Calculated properties

Calculations on a film of tetragonal CuMnAs(100) on orthorhombic CuSbS2(001) with r2SCAN+rVV10 (remark: this method failed a lab check: work of separation) yield a work of separation of 1.32 J m⁻².
With r2SCAN+rVV10 with HSE06 band edges, we obtain for the rhombohedral LaCuO2(01-12)/orthorhombic KCuO2(010) heterojunction a barrier height for holes going from the film to the substrate of 1.28 eV and a barrier height for electrons going from the substrate to the film of 2.15 eV.
Calculations on a Ti2GaGe3(001) slab (Amm2) with r²SCAN yield a surface formation energy of 1.22 J m⁻².
Calculations on Fm-3m Al(100) on P2/c GdTaO4(010) with r2SCAN+rVV10 yield a minimum atom–atom distance between film and substrate of 1.90 angstrom and an interfacial dipole shift of 0.863 eV.
Calculations on a film of cubic LaH2(111) on orthorhombic RuSb2(101) with r2SCAN+rVV10 yield a minimum atom–atom distance between film and substrate of 2.94 angstrom and an interfacial dipole shift of -2.12 eV.
With a dielectric-dependent hybrid+SOC, we obtain for a SrSnO3/YIn0.75Ga0.25O3 heterostructure, coherently strained to (001)-oriented PbSnO3 a barrier height for holes going from the first layer to the second layer of -0.737 eV, a calculated band gap Eg of the first layer of 4.18 eV and a calculated band gap Eg of the second layer of 4.80 eV.
Calculations on YAs on SiGe(001) with r2SCAN with HSE06 band edges (remark: this method failed a lab check: a barrier's change between two nitrides or other such compounds on Si or Ge) yield a Schottky barrier Φn of 0.459 eV and a Schottky barrier Φp of 0.575 eV.
Calculations on Pnma Ni2Si(001) on P-3m1 SnSe2(0001) with r2SCAN+rVV10 yield a minimum atom–atom distance between film and substrate of 2.34 angstrom and an interfacial dipole shift of -0.821 eV.
With r2SCAN+rVV10, we obtain for I4/mcm W2B(001) on Pnma SrSnO3(010) (remark: this method failed a lab check: work of separation) a work of separation of 3.68 J m⁻².
Calculations on a film of cubic V3Ge(100) on cubic V3Si(100) with r2SCAN+rVV10 yield a work of separation of 5.76 J m⁻², a minimum atom–atom distance between film and substrate of 2.34 angstrom and a V_CPD of -0.693 eV.
With HSE06+SOC, we obtain for a Ge0.3125Si0.6875/Ge0.53125Si0.46875 heterostructure, coherently strained to (110)-oriented Si a barrier height for electrons going from the first layer to the second layer of 0.0490 eV, a barrier height for holes going from the first layer to the second layer of -0.233 eV, a calculated band gap Eg of the first layer of 0.848 eV and a calculated band gap Eg of the second layer of 0.663 eV.
Calculations on a film of monoclinic As2Te3(001) on hexagonal MoTe2(0001) with r2SCAN+rVV10 yield a work of separation of 0.288 J m⁻², a minimum atom–atom distance between film and substrate of 3.42 angstrom and an interfacial dipole shift of 0.133 eV.
Calculations on Au(111) in contact with anatase-structured TiO2(101) with r2SCAN+rVV10 with HSE06 band edges yield a Schottky barrier Φn of 0.369 eV. In experiments on Au on TiO2 (amorphous), the Schottky barrier for electrons is 0.75 eV (303 K, ideality factor 15.6, ALD film, nanostructured Au contacts, I-V).
With r²SCAN, we obtain for a neutral Cu vacancy in Cu2HfIn (Fm-3m) an E_vac (most electronegative element) of 0.42 eV and a vacancy-induced change in total magnetic moment of 0.00 μB.
With an estimate of the branch point (r2SCAN+rVV10), we obtain for CuPt-ordered Ga2AsP (R3m) an EBP − E_VBM of 0.23 eV.
With r2SCAN+rVV10 with HSE06 band edges, we obtain for Pm-3m TlCl(100) on Pm-3m SrTiO3(100) a barrier height for holes going from the film to the substrate of 1.02 eV and a barrier height for electrons going from the substrate to the film of -0.0473 eV.
Calculations on P63/mmc NiSb(0001) on Cmc21 Y3GaO6(110) with r2SCAN+rVV10 (remark: this method failed a lab check: work of separation) yield a work of separation of 1.34 J m⁻².
With r2SCAN+rVV10, we obtain for a film of cubic Ni(111) on tetragonal CuAlS2(101) a minimum atom–atom distance between film and substrate of 2.19 angstrom and an interfacial dipole shift of -0.0608 eV.
Calculations on monoclinic cobalt monogermanide with r²SCAN yield a formation energy per atom of -0.05 eV atom⁻¹.
Calculations on Cc Cu2GeSe3(010) on P-4m2 InGaP2(100) [zincblende (110)] with r2SCAN+rVV10 with HSE06 band edges yield a barrier height for holes going from the film to the substrate of 0.648 eV and a barrier height for electrons going from the substrate to the film of -0.650 eV.
With r²SCAN, we obtain for wurtzite zinc monoselenide a shear modulus of 30 GPa and a Young modulus of 77 GPa. Experimentally, ZnSe (F-43m) has a shear modulus of 29.1 GPa and a Young's modulus of 70.97 GPa.
With r2SCAN+rVV10, we obtain for P63/mmc Mo2GaC(0001) on Fd-3m Si(111), fit 3 (remark: this method failed a lab check: work of separation) a work of separation of 3.79 J m⁻².
Calculations on a film of hexagonal Na3As(0001) on hexagonal BN(0001) with r2SCAN+rVV10 yield a work of separation of 0.241 J m⁻², a minimum atom–atom distance between film and substrate of 3.03 angstrom and an interfacial dipole shift of 0.359 eV.
With r2SCAN+rVV10 with HSE06 band edges, we obtain for I-42d SiO2(100) on P4/nmm LaOF(100) a barrier height for holes going from the film to the substrate of -0.750 eV and a barrier height for electrons going from the substrate to the film of 0.684 eV.